At the DFT-PBE level, tetragonal SmOsSi3 [I4mm, no. 107] shows a V/N of 17.8 Å³ per atom.
According to DFT-r2SCAN, rhombohedral NaBiAl2O6 [R3, no. 146] has a V/N of 10.6 Å³ per atom.
At the DFT-r2SCAN level, hexagonal Th7Al13 [P-6, no. 174] shows a V/N of 24.3 Å³ per atom.
According to r2SCAN+U, monoclinic Cr4Ge2O9 [C2, no. 5] has a V/N of 10.8 Å³ per atom.
According to DFT-r2SCAN, La2YTiO6 [P21/c] has a V/N of 13.8 Å³ per atom.
At the DFT-r2SCAN level, monoclinic Co3OF5 [Cm, no. 8] shows a V/N of 10.8 Å³ per atom.
At the r2SCAN+rVV10 level, monoclinic Ni2NbSe3 [P21/m, no. 11] shows a V/N of 19.2 Å³ per atom.
At the DFT-r2SCAN level, Li2ZnGe [P63/mmc] shows a V/N of 16.2 Å³ per atom. As measured, Li2ZnGe (F-43m) has a volume of 14.28 Å³/atom (diffraction).
At the r2SCAN+rVV10 level, orthorhombic K2PdP2 [Cmcm, no. 63] shows a V/N of 24.0 Å³ per atom. In experiments on it, the volume is 26.05 Å³/atom (diffraction).
According to DFT-PBE, rhombohedral Lu3O4I [R-3m, no. 166] has a V/N of 16.8 Å³ per atom.
According to r2SCAN+U, monoclinic Ni3Ti2O8 [C2/m, no. 12] has a V/N of 11.0 Å³ per atom.
According to DFT-r2SCAN, tetragonal TiVSn [I4mm, no. 107] has a V/N of 17.3 Å³ per atom.
According to DFT-PBE, orthorhombic CuPdO2 [Pmmm, no. 47] has a V/N of 12.1 Å³ per atom.
At the DFT-r2SCAN level, Ba2MgSb2 [Pmmn] shows a V/N of 38.6 Å³ per atom.
According to DFT-r2SCAN, tetragonal CrReRuP [I-4, no. 82] (no spin) has a V/N of 12.7 Å³ per atom.
At the DFT-r2SCAN level, Heusler Ni2HfAl [Fm-3m] shows a V/N of 13.8 Å³ per atom.